Simulation summary

Compound  Symmetry  System  Method  Remark  Result  lab value
tetragonal Hf3TiO8  I-42m, No. 121  -  r2SCAN+rVV10  -  density 9.11 g/cc; E_coh 7.69 eV atom⁻¹  -
FeBrCl  P63mc  -  HSE  -  calculated band gap 3.66 eV  -
monoclinic Cu2ZnGeTeS3  Cm, No. 8  -  HSE  -  calculated E_g^dir 1.17 eV  -
tetragonal ZnP4  P4_12_12, No. 92  -  r2SCAN+rVV10  -  volume per atom 18.1 Å³ per atom  -
chalcostibite CuSbS2  Pnma  -  r2SCAN+rVV10  -  lattice contribution to the thermal conductivity along a at 300 K (Boltzmann transport, r2SCAN functional) 3.45 W/(m K); lattice thermal conductivity along the b axis at 300 K (BTE, r2SCAN) 4.73 W/(m K); r2SCAN BTE lattice thermal conductivity along c at 300 K 2.05 W/(m K); phonon MFP at 50% of cumulative κ_L at 300 K from the Boltzmann transport equation with r2SCAN 71.5 nm; isotopically pure average lattice thermal conductivity at 300 K (r2SCAN, BTE) 3.43 W/(m K); four-phonon contribution to the total scattering rate of heat-carrying phonons at 300 K (BTE, r2SCAN) 15.5 %  thermal conductivity 1.5 W/(m K) (300 K)
orthorhombic BaCa2RhO5  Immm, No. 71  -  PBEsol+U, on the structure from r2SCAN  -  high-frequency relative permittivity 15.33  -
orthorhombic Nd2Pt8Si  Amm2, No. 38  -  r²SCAN  -  shear modulus μ 65 GPa; modulus of elasticity in tension 175 GPa  -
hexagonal Y2Ni12P7  P-6, No. 174  -  r2SCAN+rVV10  -  hyperbolic bandwidth 0.00 eV; C* value in CIELAB colour space 6; CIELAB lightness 73; a* value 1; yellowness (b*) 6; smallest principal plasma frequency ħω_p 1.23 eV  -
tetragonal VNi  P4/mmm, No. 123  -  r²SCAN  -  net spin moment 0.00 μB per atom  -
monoclinic Mg3Al2N4  C2/c, No. 15  -  r2SCANh  -  static dielectric constant 14.7  -
orthorhombic V3CP  Cmcm, No. 63  -  r²SCAN  -  unscreened plasma frequency ω_p from the r²SCAN functional 3.67 eV; line resistivity at 8 nm linewidth and 300 K (square cross-section, r2SCAN) 41.8 μΩ-cm; electrical resistivity due to phonon scattering at 77 K, calculated with Ziman's formula and the r2SCAN functional 4.71 μΩ-cm; Drude relaxation time at 300 K (r2SCAN) 6.9 fs; temperature coefficient of the phonon-limited resistivity at 300 K in r2SCAN 0.416 % per K; resistivity anisotropy ρ_max/ρ_min (r2SCAN) 2.66  -
hexagonal Sc3Si5  P-62m, No. 189  -  r²SCAN  -  bulk modulus B 102 GPa  -
monoclinic Mg2HgSe3  Cc, No. 9  -  r2SCANh  -  calculated E_g^dir 2.27 eV; calculated band-gap energy (incl. SOC) 2.17 eV; density 4.96 g/cc; formation energy ΔE_cp relative to the most competing phases 11 meV atom⁻¹  -
iridarsenite (IrAs2)  -  -  HSE  -  κ_L along a at 300 K (HSE06, BTE) 35.53 W/(m K); HSE06 phonon thermal conductivity in the b direction at 300 K from Boltzmann transport theory 38.86 W/(m K); HSE06 κ_ph(300 K) along the crystallographic c axis from the Peierls–Boltzmann equation 39.74 W/(m K); HSE06 BTE mean free path Λ_50 at 50% thermal conductivity accumulation at 300 K 167.9 nm; mean lattice contribution to the thermal conductivity at 300 K with all elements monoisotopic (Boltzmann equation, HSE06) 37.98 W/(m K); relative contribution of four-phonon processes to the scattering of heat-carrying modes at 300 K, from the Boltzmann transport equation with HSE06 2.0 %  -
tetragonal SmRuGe  P4/nmm, No. 129  -  r²SCAN  4f moments left out  net spin moment 0.00 μB per atom  -
triclinic MgNb4O10  P1, No. 1  -  r²SCAN  -  density 5.21 g/cc; formation energy ΔE_cp relative to the most competing phases 73 meV atom⁻¹; E_coh 6.54 eV atom⁻¹  -
monoclinic Na3InS3  C2/c, No. 15  -  r²SCAN  -  shear modulus μ 12 GPa; modulus of elasticity in tension 31 GPa  -
Ca2Pt2Ga  C2/c  -  r²SCAN  -  enthalpy of formation -1.06 eV atom⁻¹  -
hexagonal Zr5Pb3Si  P6_3/mcm, No. 193  -  r²SCAN  -  net spin moment 0.00 μB per atom  -
MgB2O4  Pbcn  -  r2SCAN+rVV10  -  density 2.73 g/cc; formation energy ΔE_cp relative to the most competing phases 69 meV atom⁻¹; E_coh 6.41 eV atom⁻¹  -
rhombohedral BaPb3Te4  R-3m, No. 166  -  r2SCAN+rVV10  -  smallest principal value of the conduction-band effective mass tensor 0.19 m₀; electron effective mass in the heaviest direction 1.83 m₀; CB to CB+1 separation ΔE at the CBM k-point 0.47 eV; smallest splitting between the lowest and next conduction bands near the conduction band minimum 0.40 eV; energy separation between the CBM and the opposite-spin conduction band edge 0.00 eV; minimum eigenvalue of the hole effective-mass tensor 0.34 m₀  -
monoclinic Nb2NiAs  P2_1/m, No. 11  -  r²SCAN  -  rms electron velocity at the Fermi level 3.21 10⁵ m/s; a-axis plasma frequency 3.05 eV; ħω_p,b 3.70 eV; c-axis plasma frequency 2.60 eV  -
YNiC  P42/mmc  (113) surface, no spin  r²SCAN  -  surface energy σ 2.05 J/m2  -
orthorhombic InMoO4  Cmmm, No. 65  -  r²SCAN  -  volume per atom 12.0 Å³ per atom  -
orthorhombic Ti5Co6In  Cmmm, No. 65  -  r²SCAN  -  net spin moment 0.42 μB per atom  -
Tb2AlGe3  Pnma  -  r²SCAN  -  bulk modulus B 79 GPa  -
cubic Fe2Pd  Fd-3m, No. 227  -  r²SCAN  -  volume per atom 13.0 Å³ per atom  -
Y4ZrN5  I4/mmm  -  isotropic Eliashberg theory in r2SCAN  -  superconducting T_c within the isotropic approximation to Eliashberg theory 0.6 K  -
triclinic CuFe2V3O12  P-1, No. 2  -  r2SCAN+U  -  bulk modulus B 77 GPa  -
rhombohedral RhTe6I3  R-3c, No. 167  -  AMSET without the carriers' screening of phonons (r2SCAN's bands fitted to HSE06's, with spin-orbit coupling)  -  AMSET-calculated hole mobility μ_h at 600 K 12 cm² V⁻¹ s⁻¹; maximum p-type power factor at 600 K from AMSET 13.2 μW/(cm K²); AMSET thermopower at 600 K for 10¹⁹ cm⁻³ hole doping 459 μV K⁻¹; peak p-type ZT at 600 K with an assumed lattice thermal conductivity 0.64; second-best-axis μ_p at 600 K computed with AMSET 7 cm² V⁻¹ s⁻¹; hole POP scattering rate at 600 K (undoped crystal) 149.4 per ps  -
trigonal MoAlGe  P3_212, No. 153  -  r²SCAN  -  bulk modulus B 176 GPa  -
tetragonal CuZn2AlS4  I-42m, No. 121  -  r²SCAN  -  net spin moment 0.00 μB per atom  -